Simulation summary

DFT-r2SCAN predicts that Sn2SSe in I41/amd (at 2 GPa) has a lattice parameter a of 5.860 Å, a cell parameter along the c axis of 11.70 Å, a theoretical density of 5.764 g cm⁻³, a mean nearest-neighbour distance of 2.872 Å and a mean distance between the tin site and the 6 closest atoms of 2.928 Å.
r2SCAN+D3(BJ) gives monoclinic Be$_{2}$F$_{3}$I in Cm, monoclinic a lowest ω$_{opt}$(Γ) (< 0 if imaginary) of 48.25 cm⁻¹.
optB88-vdW gives cubic Fe$_{2}$NiPb in F$\bar{4}$3m, cubic an atomic volume of 14.4 Å3/atom.
DFT-HSE06 gives trigonal BaTa$_{2}$F$_{6}$ in P$\bar{3}$1m, trigonal an E$_{form}$ of -2.74 eV atom⁻¹.
r2SCAN+D3(BJ) predicts that monoclinic SiS$_{2}$F$_{5}$ in C2/m, monoclinic (remark: doubtful) has a lattice parameter a of 12.35 Å and a cell parameter along the c axis of 5.425 Å.
DFT-HSE06 gives hexagonal TiPt$_{2}$Ga in P6$_{3}$/mmc, hexagonal a density of states N(E) averaged over approximately E$_{F}$ ± 0.2 eV of 0.331 states/eV per atom, a G$_{Hill}$ of 59.94 GPa, a polycrystalline Young's modulus (Hill) of 163.7 GPa, a C$_{11}$ of 318.5 GPa, a C$_{12}$ of 156.7 GPa and a C$_{13}$ of 134.4 GPa.
DFT-r2SCAN gives CdSc3Ag2 in P4/mmm an E$_{form}$ of -0.30 eV atom⁻¹.
mBEEF gives monoclinic GeSSe in Cc, monoclinic an atomic volume of 27.1 Å3/atom.
PET-MAD-S 1.6 (machine-learned potential) gives hexagonal SrSi$_{2}$ in P6$_{3}$mc, hexagonal a G$_{Hill}$ of 37.97 GPa, a polycrystalline Young's modulus (Hill) of 93.09 GPa, a C$_{11}$ of 111.5 GPa, a C$_{12}$ of 38.67 GPa, a C$_{13}$ of 28.06 GPa and a C$_{33}$ of 99.19 GPa.
DFT (LDA) predicts that cubic VNb in Fd$\bar{3}$m, cubic has a density of states N(E) averaged over approximately E$_{F}$ ± 0.2 eV of 1.561 states/eV per atom and an average Fermi velocity of 4.109 10⁵ m/s.
MS0 gives Sr2GeSe3 in P-3m1 an E$_{form}$ of -1.46 eV atom⁻¹.
DFT-HSE06 gives chalcopyrite CuBS$_{2}$ (+1.5% biaxial strain in the (100) plane) a calculated VBM–CBM gap of 2.90 eV. In experiments on CuBS2 (I-42d), the optical gap is 3.61 eV (at an unstated temperature, by diffuse reflectance, on a powder).
DFT-r2SCAN gives SrLaNO in R3m an electron band mass of 0.62 m₀.
DFT-PBEsol gives triclinic Cs$_{3}$RbPd$_{2}$Te$_{2}$Se$_{2}$ in P1, triclinic (remark: doubtful) an orientationally averaged electronic relative permittivity ε$_{r}$,∞ of 7.277 and a long-wavelength refractive index n$_{∞}$ averaged over polarisation directions of 2.698.
DFT-r2SCAN predicts that MoNi4 in I4/m (+3% biaxial strain in the (001) plane) has a lattice parameter a of 5.841 Å, a cell parameter along the c axis of 3.386 Å, a theoretical density of 9.507 g cm⁻³, a mean nearest-neighbour distance of 2.502 Å, a d$_{min}$(Mo–first shell) of 2.510 Å and a longest Mo bond length in the first coordination shell of 2.610 Å. In the lab, unstrained MoNi4 (ordered tetragonal, I4/m) shows a = 5.731, c = 3.571 Å.
DFT-PBEsol gives Na3MoO3F3 in R3 (-3% biaxial strain in the (0001) plane) an atomic volume of 12.9 Å3/atom. Measurements on unstrained Na3MoO3F3 (R3) find a volume of 13.31 Å³/atom (diffraction).
DFT-HSE06 predicts that cubic ZnTe in F$\bar{4}$3m, cubic has a calculated lowest direct band-gap energy E$_{dir}$ of 2.232 eV. Measurements on it find a band gap of 2.3 eV (bulk).
DFT-r2SCAN gives monoclinic CsHgBrICl in P2$_{1}$/m, monoclinic an atomic volume of 43.2 Å3/atom.
SevenNet-0 (machine-learned potential) predicts that Gd3RbNa2S6 in C2/m has an atomic volume of 25.6 Å3/atom.
r2SCAN+D3(BJ) gives trigonal Rh$_{3}$P$_{3}$I$_{5}$F in P31m, trigonal a theoretical density of 6.002 g cm⁻³, a mean nearest-neighbour distance of 2.418 Å, a lattice parameter a of 6.306 Å, a cell parameter along the c axis of 8.477 Å and a mean distance between the fluorine site and the 3 closest atoms of 2.326 Å.
PET-OMat-S (machine-learned potential) predicts that Cd4SnS4Te in R3m (remark: without LO-TO splitting) has an ω$_{max}$(Γ) of 233 cm⁻¹.
LDA (VWN) gives trigonal Ni$_{2}$In$_{3}$ in P$\bar{3}$m1, trigonal (-1.6% uniaxial strain along [11-20]) a density of states N(E) averaged over approximately E$_{F}$ ± 0.2 eV of 0.333 states/eV per atom.
PET-MAD-S 1.6 (machine-learned potential) gives triclinic CdHgZn$_{2}$Se$_{3}$Te in P1, triclinic a transverse elastic wave velocity in the polycrystal of 1.801 km s⁻¹ and a Debye temperature derived from elastic moduli of 199.8 K.
r2SCAN+D3(BJ)-ATM predicts that tetragonal AgScI$_{4}$ in I$\bar{4}$, tetragonal (at 3 GPa) has a lowest ω$_{opt}$(Γ) (< 0 if imaginary) of 35.09 cm⁻¹, an orientationally averaged electronic relative permittivity ε$_{r}$,∞ of 5.001, a long-wavelength refractive index n$_{∞}$ averaged over polarisation directions of 2.236 and a refractive index difference n$_{e}$ − n$_{o}$ of -0.024.